La2Sc2O in P4/mmm by r²SCAN -> average volume per atom 24.2 Å³/atom
Ag2BeGeS4 in I-4 by r2SCAN+rVV10 -> lattice thermal conductivity along the most conductive direction at 300 K (BTE, r2SCAN) 1.14 W m-1 K-1
CrTiVS4 in Cm by HSE -> calculated direct band gap 1.55 eV
V6MnGe in P4/mmm by r²SCAN -> net magnetization 0.09 Bohr magnetons per atom
YSbO4 in P21/c by r²SCAN -> clamped-ion permittivity ε_∞ computed with the r2SCAN functional 4.03
defect chalcopyrite cadmium gallium selenide by r2SCAN+rVV10 -> average volume per atom 25.5 Å³/atom [expt.: volume 25.28 Å³/atom (diffraction)]
RbPt2Te3 in R-3m by r2SCAN+rVV10 -> average volume per atom 30.6 Å³/atom
8H-BaMnO3 in P63/mmc, (10-10) surface by r2SCAN+U -> valence band maximum below the vacuum level 4.22 eV
Mn3(SeO3)4 in P-1 by r2SCAN+U+rVV10 (remark: the magnetic order is undecided) -> maximum local magnetic moment 4.17 μ_B, μ_0M 0.57 T, ferromagnetic stabilization energy relative to the lowest competing magnetic order 0.0 meV per magnetic atom
K6MgTe4 in P63mc by r2SCAN+rVV10 -> G-modulus 8 GPa, tensile modulus 20 GPa
(301) CaMg4Sn2 surface in P42/mnm by r²SCAN -> surface energy γ 0.68 J/m²
Sr5Si2N6 in C2/c by Boltzmann equation in r2SCAN -> fractional contribution of intermode tunnelling to κ_ph at T = 300 K from the phonon Boltzmann equation in r2SCAN 20.01 %, max/min LTC anisotropy at 300 K (DFT-r2SCAN + BTE) 1.30, smallest principal value of the lattice thermal conductivity tensor at 300 K from the Boltzmann transport equation with r²SCAN 1.49 W m-1 K-1, r2SCAN average phonon linewidth-to-frequency ratio at 300 K 2.4 %, average lattice thermal conductivity at 300 K from the Boltzmann transport equation with r2SCAN 1.67 W m-1 K-1
beta-Zr2N2S by vdW-DF3-opt2 -> ΔH_f -1.91 eV atom⁻¹
MgSnAsP in I212121 by r²SCAN -> lattice thermal conductivity along the most conductive direction at 300 K (BTE, r2SCAN) 13.89 W m-1 K-1
Mg6NiO8 in Fm-3m by r2SCAN+U -> density 3.82 g/cm^3, energy above the convex hull of competing phases -15 meV per atom
HfMo2O6 in P42/mnm by r²SCAN -> average volume per atom 11.8 Å³/atom
ordered MgTe0.8S0.2 in I-4m2 by r2SCAN+rVV10 -> incompressibility 42 GPa
Li3AgGe in Cmcm by r2SCAN+rVV10 -> density 4.40 g/cm^3, energy above the convex hull of competing phases 20 meV per atom, cohesive energy (E_coh) 2.71 eV atom⁻¹, density of states at the Fermi level 0.29 per eV per atom
Sb3Te2 in R-3m by r²SCAN -> calculated electronic band gap 0.00 eV
Sc8N5 in R-3m by r²SCAN -> G-modulus 91 GPa, tensile modulus 224 GPa
Bi3ScS6 in R-3 by AMSET without the carriers' screening of phonons (r2SCAN's bands fitted to HSE06's, with spin-orbit coupling) -> fraction of hole scattering due to polar phonons in the pure crystal at 900 K 97 %, ratio of the maximum p-type power factor along the best axis to the worst-axis power factor at the same carrier concentration (AMSET, 900 K) 2.2, peak thermoelectric power factor (PF) for holes along the most favorable axis calculated with AMSET at 900 K 4.7 μW/(cm K²), p-type conductivity at p = 10¹⁹ cm⁻³ and 900 K (AMSET) 2 S/cm, AMSET carrier mobility at a p-type doping level of 10¹⁹ cm⁻³ and T = 900 K 1 cm2/V·s
AuGaSe2 in Cc by HSE06 with spin-orbit coupling -> HSE06 spin splitting at the conduction band minimum 42 meV, E_g (HSE06+SOC) 1.59 eV, HSE06 VB-edge uniaxial spin fraction 66 %, VBM spin splitting (HSE06) 6 meV, VBM k-linear spin-splitting strength (HSE06+SOC) 0.20 eV Å, difference between the minimum direct gap and the fundamental gap (HSE06+SOC) 0.34 eV
strontium polonide in Fm-3m by HSE -> net magnetization 0.00 Bohr magnetons per atom
Cd3Se2S in Cc by TASK -> calculated electronic band gap 2.20 eV
Ag2Ga2Se3S in C2 by self-consistent phonons (a learned potential corrected by r2SCAN, on DFT's structure as the potential relaxed it when warm) -> temperature above which the structure is dynamically stable by SCPH with a machine-learning potential corrected to r2SCAN 0.0 K, anharmonicity score at 300 K for classical nuclei from SCPH with an r²SCAN-corrected ML potential 0.27, lowest cell-doubling ω_static (SCPH, 300 K, r2SCAN-corrected MLP) 27 cm^-1, static ω(Γ) of the lowest optical branch at T = 300 K (SCPH, ML potential corrected to r2SCAN) 27 cm^-1, static frequency of the lowest zone-center optical phonon, if polar, at 300 K (SCPH, r2SCAN-corrected potential) 27 cm^-1, lowest static phonon frequency in the supercell at 300 K (SCPH, r2SCAN-corrected potential) 23 cm^-1
YCBr in C2/m by phonons alone in r2SCAN, at 300 K -> electronic mean free path ℓ at T = 300 K from r²SCAN, with any spin–orbit coupling correction included 4.3 nm, intrinsic (phonon-limited) resistivity ρ_e-ph at T = 300 K (r²SCAN plus SOC correction, if any) 66.21 μΩ·cm
Tb2MgS4 in I-42d by r²SCAN -> average volume per atom 20.6 Å³/atom
TiAlGe in Cmcm by r2SCAN with the coupling to phonons -> Sommerfeld constant γ from r2SCAN 3.56 mJ/(mol K²)
(111) NbWB3 surface in Cmcm by r²SCAN -> surface energy γ 2.28 J/m²
Na2EuGeS4 in I-42m, (110) surface by r²SCAN -> surface energy γ 0.35 J/m²
Y2MgPd3 in P-3m1 by r2SCAN, with independent particles -> film extinction coefficient at 365 nm 1.57, optical constant n of the film at a wavelength of 365 nm 2.05
WO3 in P21/c by r2SCAN+rVV10 -> density 7.56 g/cm^3, energy above the convex hull of competing phases -68 meV per atom, cohesive energy (E_coh) 6.54 eV atom⁻¹ [expt.: WO3 (triclinic, P-1): cohesive energy 6.3084 eV per atom (0 K); WO3 (α): density 7.29 g/cm³ (theoretical (X-ray) density)]